First-principles data

crystal	space group	case	method	mean atomic volume [Å³/atom]	measured
InAl2GeO6	R-3	-	r²SCAN+U	11.6	-
Li3Ba2SrBi3	P6_3/mcm	-	r²SCAN+rVV10	31.8	-
Mg4TaN4	P2_1/c	-	r²SCAN	12.0	-
Hf3Ti2Co2Pd13	P4/mmm	-	r²SCAN	15.0	-
TmPtScO5	C2/c	-	r²SCAN	11.8	-
CsRb2NaRu2O8	P-3m1	-	r²SCAN	18.6	-
CuS2	Pa-3	-	r²SCAN+rVV10	15.9	volume = 16.17 Å³/atom (diffraction)
MnTc3O8	Cm	no spin	r²SCAN	10.1	-